Calculated properties

compound & symmetry & case & experiment & functional & remark & result \\
\hline
AlPdCoSc (110) surface & F-43m & 6.5-Å-thick slab & - & mBEEF & doubtful & work function Φ 4.08 eV \\
Pt2HfMgSr (100) surface & I-4m2 & 8.7-Å-thick slab & - & DFT (PBEsol) & - & D(E) averaged from about 0.2 eV below to about 0.2 eV above E_F 0.762 states/eV per atom \\
ZnYAsO (11-20) surface & R-3m & 9.8-Å-thick slab & bulk ZnYAsO (P4/nmm): band gap 1.9 eV (optical) & HSE06 hybrid DFT & - & calculated smallest direct gap 1.687 eV \\
Sn4Rh3 & - & (100) slab, thickness ≈ 12 Å & - & rVV10 & doubtful & D(E) averaged from about 0.2 eV below to about 0.2 eV above E_F 0.488 states/eV per atom \\
ordered In0.5Al0.5P0.25As0.75 (11-20) surface & P3m1 & 10.3-Å-thick slab & - & WC & - & ionisation energy 5.10 eV \\
TiSrN2 & - & (100) slab, ~10 Å thick, outermost Ti replaced by Hf & - & r2SCAN meta-GGA & - & ionisation energy 3.02 eV \\
VWPt6 & P-6m2 & Zn substituting for Pt (site 2 of 2), 1 in 18 & - & HSE06 hybrid DFT & - & D(E) averaged from about 0.4 eV below to about 0.4 eV above E_F 0.388 states/eV per atom; spin polarization near the Fermi level 7.19 %; net magnetic moment of the simulation cell (spin only) 5.829 μB; highest spin magnetic moment among all atomic sites 1.955 μB \\
K2HOBr (010) surface & P2_1/m & 8.4-Å-thick slab & - & HSE06 hybrid DFT & - & surface formation energy 0.24 J/m2 \\